First-principles data

## triclinic CdSnGe2As4 (space group No. 1)
PET-OMat-S (machine-learned potential) results
frequency of the lowest Γ-point optical mode (negative values denote imaginary frequencies): 24.45 1/cm

## hexagonal Co3TaB2 (space group No. 191)
HSE06 results
calculated E_g: 0.0 eV

## tetragonal HfCuN2 (space group No. 141)
PBEsol results
ΔH_f: -0.7 eV per atom

## hexagonal Al2Nb (space group No. 181), using the WAl2 cell parameters
HSE06 results
density of states within about 0.2 eV of the Fermi energy: 0.494 states/eV per atom

## Tl2MnSiTe4 (space group I-42m)
LDA results
highest spin moment of any atom: 4.637 μB

## monoclinic Al4Cu2WNb (space group No. 5)
HSE12s results
calculated E_g: 0.0 eV

## tetragonal Y4O3 (space group No. 139)
LDA results
density of states within about 0.2 eV of the Fermi energy: 0.615 states/eV per atom

## cubic In3Sr (space group No. 221)
PET-MAD-S 1.6 (machine-learned potential) results
remark: without LO-TO splitting
maximum zone-center phonon frequency (no LO-TO splitting): 143 1/cm

## rhombohedral SiGeSb2Se6 (space group No. 148), R-3 atomic arrangement with 0% mixed pairs
MACE-MPA-0+D3(BJ) (machine-learned potential) results
ΔH_f: -0.3 eV per atom

## tetragonal In2CS (space group No. 122), +3% [110] uniaxial strain
PBEsol results
V/N: 21 Å³ per atom

## monoclinic iron(II) diphosphate (space group No. 12), +1% [010] uniaxial strain
evGW0@r2SCAN results
remark: doubtful: this method may have relaxed the cell to another structure than the given one
calculated E_g: 2.9 eV

## ScAlTa2O8 (space group I-4)
PBEsol results
hole effective mass (harmonic mean over directions): 1.365 m_0

## cinnabar-type mercury(II) selenide, using the HgS cell parameters
r2SCAN+D3(BJ) results
nearest-neighbor distance averaged over all atoms: 2.538 Å
⟨d_NN⟩ (Se site, 2-fold coordination): 2.538 Å

## monoclinic GaAlMg5Ca (space group No. 15)
HSE06 results
calculated E_g: 0.0 eV

## hexagonal V2ScB6 (space group No. 194)
AM05 results
V/N: 8 Å³ per atom

## orthorhombic Cd5Mg2O7 (space group No. 44)
PET-OMat-S (machine-learned potential) results
frequency of the lowest Γ-point optical mode (negative values denote imaginary frequencies): 40.41 1/cm

## orthorhombic platinum monoboride (space group No. 63)
r2SCAN results
V/N: 11 Å³ per atom
experiment: PtB (P63/mmc): volume = 9.91 Å³/atom (diffraction)

## rhombohedral TiCuNS (space group No. 166), P = 4 GPa
PBEsol results
density of states within about 0.2 eV of the Fermi energy: 0.154 states/eV per atom

## rhombohedral AlHgSbSe (space group No. 160)
vdW-DF-cx results
V/N: 30 Å³ per atom

## tetragonal WMoO6 (space group No. 99), -0.8% [110] uniaxial strain
r2SCAN results
lattice parameter a: 5.273 Å
cell parameter along the c axis: 4.032 Å
mass per unit volume: 5.566 g/cm3
nearest-neighbor distance averaged over all atoms: 1.807 Å
minimum first-shell distance around Mo: 1.706 Å
longest Mo–neighbour distance in the first coordination sphere: 1.899 Å

## B-ditantalum pentoxide
GW (G₀W₀@r2SCAN) results
calculated smallest direct gap: 4.883 eV
experiment: Ta2O5 (Amm2): band gap = 4.0 eV (powder, diffuse reflectance)

## monoclinic Ta2Hf3N5 (space group No. 12)
r2SCAN results
V/N: 11 Å³ per atom

## rhombohedral GaMn3Sc2 (space group No. 166), P = 5 GPa
LDA results
density of states within about 0.2 eV of the Fermi energy: 0.853 states/eV per atom

## orthorhombic Ge3O4 (space group No. 55)
LDA results
remark: doubtful: it includes the strain energy of another functional's geometry
ΔH_f: -1.6 eV per atom

## monoclinic cadmium tin diarsenide (space group No. 8)
r2SCAN results
density of states within about 0.2 eV of the Fermi energy: 0.139 states/eV per atom

## Ru2Co3PtAl2 (space group Pmmm)
r2SCAN results
V/N: 12 Å³ per atom

## monoclinic MoWTi2Se8 (space group No. 8)
HSE06 results
calculated E_g: 0.0 eV

## cubic Ga6Ca4O12S (space group No. 217)
HSE06 results
calculated smallest direct gap: 4.215 eV
median energy of optical excitations: 10.25 eV

## tetragonal WY2 (space group No. 139), P = 8 GPa
r2SCAN results
remark: without LO-TO splitting
maximum zone-center phonon frequency (no LO-TO splitting): 189 1/cm

## tetragonal carborundum (space group No. 115)
r2SCAN results
V/N: 11 Å³ per atom
experiment: SiC (R3m): volume = 10.35 Å³/atom (diffraction)

## tetragonal Al3Ni4Ti (space group No. 139)
MACE-MPA-0 (machine-learned potential) results
arithmetic mean of the Voigt and Reuss shear moduli: 57.81 GPa
E_Hill: 155.3 GPa
c11: 275.5 GPa
c12: 71.94 GPa
c13: 149.3 GPa
c33: 196.7 GPa

## C4O2Se4 (space group P21/c), -0.75% biaxial strain in the (010) plane
HSE06+D3 results
longest O–neighbour distance in the first coordination sphere: 1.202 Å
(010) out-of-plane strain: 0.512 %